Computed values

| Crystal | Symmetry | Theory | Remark | Highest-frequency Γ mode without LO–TO splitting [cm⁻¹] | experiment |
|---|---|---|---|---|---|
| La4Zn3 | R-3 | r2SCAN | without LO-TO splitting | 126 | - |
| Ni4Ir5 | I4/mmm, #139 | SevenNet-l3i5 (machine-learned potential) | without LO-TO splitting | 246 | - |
| GaScY2N4 | Cmmm, #65 | PET-OMAD-S (machine-learned potential) | without LO-TO splitting | 646 | - |
| BiAgCs2Cl6 double perovskite | Fm-3m, #225 | PBEsol | without LO-TO splitting | 273 | highest zone-centre phonon = 280 cm⁻¹ (single crystal, Raman spectroscopy at 532 nm) |